| crystal | space group | case | functional | remark | result | measured |
|---|---|---|---|---|---|---|
| titanium tungsten niobium selenide (TiW2NbSe8) | P-6m2, No. 187 | neutral Nb antisite on the W site, supercell size: 36 atoms | LAK | - | electronic density of states near the Fermi level (within about 0.4 eV) 0.403 states/eV per atom | - |
| Cu3In intermetallic | P63/mmc, No. 194 | - | AM05 | doubtful: it includes the strain energy of another functional's geometry | E_form -0.01 eV/atom | - |
| CaZnIn | P-62m | - | GGA-PBEsol | - | E_form -0.29 eV/atom | - |
| AsP3 | - | Pb replacing As in a sheet, 1 of 12 replaced | TASK | doubtful | valence band maximum below the vacuum level 5.27 eV | - |
| VPd2Cu intermetallic | P4/mmm, No. 123 | (110) surface plane, 3.8 Å thin film | DFT-LDA | - | electronic density of states near the Fermi level (within about 0.2 eV) 0.892 states/eV per atom; spin polarisation of the electronic states near the Fermi level 15.97 %; maximum local spin moment 1.770 μB | - |
| scheelite-type CaMoO4 | - | - | TASK | - | calculated band-gap energy 4.33 eV | band gap 4.5 eV (tetragonal scheelite, single crystal, optical absorption) |
| Hf4SeS | P-6m2, No. 187 | P replacing S, 1 of 4 replaced | r²SCAN | - | electronic density of states near the Fermi level (within about 0.4 eV) 0.325 states/eV per atom | - |
| ZrPd2Al5 | - | (100) film, about 10 Å thick (on the ordered crystal's own axes), with Ga for the outermost Al | GGA-PBEsol | - | average distance from each atom to its closest neighbor 2.586 Å; separation of the outermost nuclei along the surface normal 8.409 Å; separation between a replacement atom and the closest atom in the rest of the thin film 2.567 Å | - |
| gallium aluminum nitride (GaAl4N5) | Immm, No. 71 | - | LAK | - | hole effective mass mh* harmonically averaged over directions 0.671 m_e | - |
| Cd2MnSbO6 | C2/m | Hg substituting for Cd, 1 in 8 | HSE | not the ground state | energy of substitution 2.01 eV | - |
| Sn2BiSb3Te8 | Cm, No. 8 | neutral vacancy on the Sb sublattice (site 2 of 3), 42-atom simulation cell, with respect to the elemental phases | SevenNet-l3i5 (machine-learned potential) | doubtful: it includes the strain energy of another functional's geometry | energy of formation 0.72 eV | - |
| AuSbTe | C2/c | - | DD-r2SCANH | - | calculated largest eigenvalue gap in the neighborhood of the Fermi level 0.760 eV; calculated energy gap between occupied and unoccupied states 0.760 eV | - |